We ran LDA on LaBiAl2O6 [R32] (on the lattice of LaBiFe2O6) and found that its calculated band gap is 2.49 eV.
When GaTe (monoclinic, C2/m) is measured, the band gap is 1.7 eV. We ran r2SCAN+D4 on GaTe [R3m] and found that its calculated band gap is 0.68 eV.
As measured, ZnTiO3 (R-3) at ambient pressure has a band gap of 3.06 eV. We ran PBE on ZnTiO₃ [Pm3̄m] (at 8 GPa) and found that its calculated band gap is 0.00 eV.
We ran HSE03 on tetragonal PbTiO₃ (+1.6% biaxial strain in the (001) plane) and found that its calculated band gap is 2.60 eV.
We ran GW (G₀W₀@PBE) on Sn2NF [Pmn21] (-3% uniaxial strain along [100]) and found that its calculated band gap is 0.31 eV.
We ran PBE on Hf2S3Se [P3m1] and found that its calculated band gap is 0.48 eV.
In experiments on BaTiO3 (tetragonal, P4mm) at ambient pressure, the band gap is 3.3 eV. When rhombohedral BaTiO3 [R3m] (at 12 GPa) is calculated with GW (G₀W₀@LDA), the calculated band gap is 3.50 eV.
Measurements on BeS (F-43m) find a band gap of 5.5 eV. When wurtzite BeS is calculated with PBE, the calculated band gap is 3.72 eV.
We ran PBEsol on Pb5Si3 [P3m1] (at 2 GPa) and found that its calculated band gap is 0.00 eV.
When Au₅HI₄ [I4/mmm] is calculated with LDA, the calculated band gap is 0.00 eV.
When SnGe₃Se₂S₂ [Pm] (+3% biaxial strain in the (001) plane, other dimensions held) is calculated with PW91, the calculated band gap is 1.04 eV.
We ran PBEsol on TaNbN₂ [Pm] (+2% uniaxial strain along [100]) and found that its calculated band gap is 0.00 eV.
When HfSi₂C₃ [P3m1] is calculated with HSE06@PBE, the calculated band gap is 1.82 eV.
We ran r2SCAN on Ag₇CuNi₄Sn₄ [Pm] (+2% biaxial strain in the (010) plane) and found that its calculated band gap is 0.00 eV.
In experiments on ZrS2 (1T, P-3m1), the band gap is 1.68 eV. When ZrS₂ [P4₂/nmc] is calculated with GW (G₀W₀@PBE), the calculated band gap is 1.53 eV.
When Lu₃CuS₃Te₂ [P6̄2m] (-1.5% biaxial strain in the (10-10) plane) is calculated with PBE, the calculated band gap is 1.48 eV.
When PbSnI₆ [R3] is calculated with HSE06, the calculated band gap is 1.23 eV.
We ran optB86b-vdW on Hf₃ZrO₈ [Amm2] (+1.6% biaxial strain in the (100) plane, other dimensions held) and found that its calculated band gap is 4.39 eV.
We ran HSE06@PBE on CdZnTe2 [R3m] (+1.12% shear strain between [1-100] and [11-20]) and found that its calculated band gap is 1.51 eV.
We ran LDA on Au₂WS₄ [P222] and found that its calculated band gap is 0.24 eV.
We ran HSE06@PBE on Ba2LaTaO6 [C2/m] and found that its calculated band gap is 5.36 eV.
When K₃Mo₂O₇I [P6₃/mmc] (on the lattice of K3Mo2O7Br) is calculated with TPSS, the calculated band gap is 3.00 eV.
We ran PBEsol on MgZn5O6 [R3] (+3% biaxial strain in the (10-10) plane) and found that its calculated band gap is 0.90 eV.
When Mg2CdHg2Te5 [I-4m2] (-1.5% biaxial strain in the (110) plane) is calculated with PBE, the calculated band gap is 0.63 eV.
We ran HSE03 on Zr₂GeSiO₈ [Pmmm] and found that its calculated band gap is 2.84 eV.
We ran PBEsol+D3 on Ag₃Cu₃N₂ [P4̄m2] and found that its calculated band gap is 0.50 eV.
When LaMnCo [Imma] (-1.5% biaxial strain in the (001) plane) is calculated with PBE, the calculated band gap is 0.00 eV.
We ran GW (G₀W₀@PBE) on GeSiC₂ [P3m1] (+3.6% biaxial strain in the (11-20) plane) and found that its calculated band gap is 2.61 eV.
We ran r2SCAN on an atomically thin sheet of MoReSe₄ (-0.5% biaxial strain in its plane) and found that its calculated band gap is 0.00 eV.
In experiments on unstrained NiSi (Pnma), the band gap is 0 eV (a metal, no gap). We ran r2SCAN on NiSi [Pmmn] (-0.75% biaxial strain in the (001) plane) and found that its calculated band gap is 0.00 eV.
When Zn2GeSiN4 [P21] (-3% uniaxial strain along [100]) is calculated with WC, the calculated band gap is 2.40 eV.
We ran PBE0@PBE on Pb2SnSe2Te [I4mm] (-1.5% uniaxial strain along [100]) and found that its calculated band gap is 0.44 eV.